DFT results

We ran OFR2 on tetragonal IrZr2 in No. 140 and found that its atomic volume is 19.9 A^3/atom. When hexagonal InAg2Au3 in No. 187 is calculated with HSE12s, the atomic volume is 18.6 A^3/atom. When CdYSn2 in P4/mmm is calculated with SCAN, the atomic volume is 24.4 A^3/atom. We ran HSE06+D3(BJ) on Hg4Br5ClI2 in Fmm2 and found that its atomic volume is 33.1 A^3/atom. We ran HSE on Al4AsSbBi2 in P2/m and found that its atomic volume is 23.2 A^3/atom. When orthorhombic ordered Ba0.75Sr0.25 in No. 25 is calculated with PET-OMAD-S (machine-learned potential), the atomic volume is 56.9 A^3/atom. We ran PET-OMAD-S (machine-learned potential) on monoclinic ordered Ge0.75Sn0.25O2 in No. 12 and found that its atomic volume is 10.1 A^3/atom. We ran GGA-PBEsol on rhombohedral Al2Zn3S5Se in No. 146 (-1% biaxial strain parallel to (0001)) and found that its atomic volume is 20.5 A^3/atom. When rhombohedral Ni3PtCa2 in No. 166 is calculated with GGA-PBEsol, the atomic volume is 15.6 A^3/atom. When orthorhombic InTi2Hf in No. 47 is calculated with r²SCAN, the atomic volume is 19.4 A^3/atom. When L12 GaFe3 in No. 221 is calculated with MACE-MPA-0 (machine-learned potential), the atomic volume is 12.3 A^3/atom. Experimentally, it has a volume of 12.67 Å³/atom (diffraction). We ran DFT-LDA on tetragonal CuZr2As4 in No. 115 (-1.5% biaxial strain parallel to (001)) and found that its atomic volume is 17.5 A^3/atom. We ran PET-OMat-S (machine-learned potential) on tetragonal TlMgRbF4 in No. 107 and found that its atomic volume is 17.2 A^3/atom. We ran HSE on cubic MoYRa2O6 in No. 225 (+1.5% biaxial strain parallel to (001)) and found that its atomic volume is 15.3 A^3/atom. We ran r2SCAN+D3(BJ)-ATM on Mg4TaNbN6 in C2 and found that its atomic volume is 10.3 A^3/atom. We ran r²SCAN on cubic ordered Sr0.25Ca0.75O in No. 215 and found that its atomic volume is 18.7 A^3/atom. When tetragonal ScY2ZnC in No. 123 is calculated with r2SCAN+SOC, the atomic volume is 21.5 A^3/atom. We ran r²SCAN on orthorhombic Ir2RuVO8 in No. 71 and found that its atomic volume is 10.4 A^3/atom. When orthorhombic ordered CaS0.25Se0.75 in No. 65 (-2.4% biaxial strain parallel to (001)) is calculated with PET-OMAD-S (machine-learned potential), the atomic volume is 23.7 A^3/atom. We ran vdW-DF-C09 on orthorhombic ruthenium monoboride (RuB) in No. 71 and found that its atomic volume is 10.3 A^3/atom. We ran GGA-PBEsol on trigonal GaIn2La3 in No. 164 (-1.5% uniaxial strain parallel to [11-20]) and found that its atomic volume is 28.1 A^3/atom. When orthorhombic SnCu2SiO6 in No. 25 is calculated with GGA-PBEsol (remark: not the ground state; doubtful: it relaxed to a cell whose proportions differ from the given one's by over 8%), the atomic volume is 12.0 A^3/atom. When tetragonal RbCsGeBr3Cl in No. 107 is calculated with PET-MAD-S 1.6 (machine-learned potential), the atomic volume is 37.2 A^3/atom. When trigonal In2Ti4CO in No. 164 is calculated with HISS, the atomic volume is 14.3 A^3/atom.